{"formula": "silver indium ditelluride", "sg": "I-42d", "measured": "volume 33.02 Å³/atom (diffraction)", "xc": "PBEsol", "mean atomic volume [Å³/atom]": 33}
{"formula": "YVB4", "sg": "P6/mmm", "xc": "PBEsol", "mean density of states in a window of roughly ±0.2 eV centred on EF [states/eV per atom]": 0.205, "Voigt–Reuss–Hill shear modulus [GPa]": 221.7, "E_Hill [GPa]": 500.3, "second-order elastic constant C11 [GPa]": 543.7, "second-order elastic constant C12 [GPa]": 48.53, "second-order elastic constant C13 [GPa]": 104.0}
{"formula": "TiMo3Ga2C2", "sg": "P3m1", "xc": "HSE06", "mean density of states in a window of roughly ±0.2 eV centred on EF [states/eV per atom]": 0.307}
{"formula": "CsKZnSiTe4", "sg": "I222", "xc": "HSE06", "E_form [eV/atom]": -0.7}
{"formula": "LaAu4Zn", "sg": "F-43m", "case": "keeping the LaPt4Zn lattice", "xc": "BLYP", "mean density of states in a window of roughly ±0.2 eV centred on EF [states/eV per atom]": 0.514}
{"formula": "SrP", "sg": "Immm", "measured": "SrP (P-62m): volume 28.14 Å³/atom (diffraction)", "xc": "r²SCAN", "mean atomic volume [Å³/atom]": 30}
{"formula": "Cd2Zn4S2TeSe3", "sg": "C2", "xc": "r2SCAN+D3(BJ)", "orientationally averaged electronic relative permittivity εr,∞": 6.416, "static refractive index n(0) averaged over directions": 2.533}
{"formula": "SnCl4", "sg": "P-43m", "xc": "MS2", "theoretical smallest direct gap [eV]": 3.928}